Calculated properties

| Crystal | Symmetry | Case | Theory | Remark | Result | measured |
|---|---|---|---|---|---|---|
| monoclinic Ac2AlInTe4 | Pm | - | PET-OMat-S (machine-learned potential) | - | shear modulus (VRH average) 23.30 GPa; Hill-averaged Young's modulus 58.71 GPa; maximum phonon frequency at Γ (simulation cell) 260.2 1/cm; Voigt-Reuss-Hill Poisson ratio ν_VRH 0.260; polycrystalline P-wave velocity 3.218 km/s; polycrystalline shear wave velocity 1.833 km/s | - |
| In2PbBr2I2 | C2/m | +0.8% biaxial strain in the (100) plane | HSE06 | - | theoretical Eg (direct) 2.236 eV | - |
| monoclinic FrKBrCl | P2/m | - | r2SCAN+D3(BJ) | - | volume 40 Å^3/atom | - |
| L12 titanium trialuminide | Pm-3m | - | HISS+SOC | - | volume 15 Å^3/atom | - |
| tetragonal AgZrZn2 | P4/mmm | - | LDA | doubtful: it includes the strain energy of another functional's geometry | E_f -0.2 eV atom⁻¹ | - |
| rhombohedral CaZn3O4 | R3m | - | GGA-PBEsol | - | directional harmonic mean hole mass ⟨1/mh*⟩⁻¹ 1.024 m_0 | - |
| rhombohedral CsClI6 | R-3m | - | GGA-PBEsol | doubtful | orientationally averaged electronic relative permittivity εr,∞ 5.287; direction-averaged n(0) 2.299 | - |
| Sc2CoPt3Ag2 | Fmmm | - | r2SCAN+rVV10 | - | E_f -0.6 eV atom⁻¹ | - |
| monoclinic Cd3Zn3S2Te4 | Cm | +1.5% (001) biaxial strain | LC-ωPBE | - | theoretical Eg (direct) 5.913 eV | - |
| tetragonal Rb2MnI4 | I4/mmm | - | HISS | doubtful | directional harmonic mean hole mass ⟨1/mh*⟩⁻¹ 1.401 m_0 | - |
| hexagonal Pd3Pt3GeSi2 | P-6 | - | HSE06 | - | theoretical electronic band gap 0.0 eV | - |
| tetragonal CrMoPt8 | P4/m | - | r2SCAN+rVV10 | - | total magnetic moment per atom 0.2 μB per atom | - |
| hexagonal Cu3Zn | P-6m2 | - | rSCAN | - | E_f 0.0 eV atom⁻¹ | Cu3Zn (phase not stated): formation enthalpy -30.1 kJ/mol (298 K) |
| Al4SeS3H4 | P1 | - | optB88-vdW | doubtful: the cell isn't fully relaxed | volume 20 Å^3/atom | - |
| tetragonal Cs2PbCl2Br2 | I4/mmm | - | LDA | without LO-TO splitting | maximum zone-center phonon frequency (no LO-TO splitting) 221 1/cm | - |
| Rb2LiAlH6 | P-3m1 | - | r²SCAN | - | orientationally averaged electronic relative permittivity εr,∞ 2.934; direction-averaged n(0) 1.713; double refraction (ne − no) 0.029 | - |
| frohbergite (iron ditelluride) | - | - | PET-OMAD-S (machine-learned potential) | - | volume 21 Å^3/atom | volume 21.44 Å³/atom (diffraction) |
| rhombohedral BaPtZnIn | R3m | uniaxial ε_[0001] = +1.5%, ε⊥ = 0 | PET-OMAD-S (machine-learned potential) | without LO-TO splitting | maximum zone-center phonon frequency (no LO-TO splitting) 182 1/cm | - |
| trigonal Rh2In3 | P-3m1 | - | HSE06 | - | bulk modulus B 129 GPa | - |
| cubic Ta2VMo | Fm-3m | - | BLYP | - | elastic constant C44 39.12 GPa; Voigt-Reuss-Hill Poisson ratio ν_VRH 0.386; polycrystalline P-wave velocity 4.625 km/s; polycrystalline shear wave velocity 1.995 km/s; θD from elastic constants 261.0 K | - |
| tetragonal CaMgAu2Ga | I-4m2 | - | MACE-MPA-0 (machine-learned potential) | - | E_f -0.6 eV atom⁻¹ | - |
| SrAuSi | I-4m2 | - | PET-MAD-S 1.6 (machine-learned potential) | - | shear modulus (VRH average) 29.29 GPa; Hill-averaged Young's modulus 75.82 GPa; elastic constant C11 99.92 GPa; elastic constant C12 25.32 GPa; elastic constant C13 49.68 GPa; elastic constant C33 113.3 GPa | - |
| Ba2La2TeS3 | Cm | - | r²SCAN | - | mean density of states in a window of roughly ±0.4 eV centred on EF 0.449 states/eV per atom; maximum phonon frequency at Γ (simulation cell) 225.2 1/cm; energy of mixing ΔE_mix (reference states: BaLaTe2 and BaLaS2, both in space group R-3m) 38.41 meV per atom | - |
| cubic Mo3Bi | Pm-3n | - | r²SCAN | - | volume 17 Å^3/atom | - |